Calculated properties

| compound | space group | case | method | cell volume per atom [A^3/atom] | measured |
|---|---|---|---|---|---|
| AgHRaS | P4/nmm | - | PET-MAD-S 1.6 (machine-learned potential) | 23.0 | - |
| V2MoO8 | C2/m | at 2 GPa | HSE06 hybrid DFT | 12.2 | V2MoO8 (Cmm2) at ambient pressure: volume = 13.18 Å³/atom (diffraction) |
| Hf4Si2GeZn | P-6m2 | - | HSE06 hybrid DFT | 19.9 | - |
| AgBr<sub>7</sub>Cs<sub>2</sub> | I4/mmm | - | r2SCAN meta-GGA | 37.0 | - |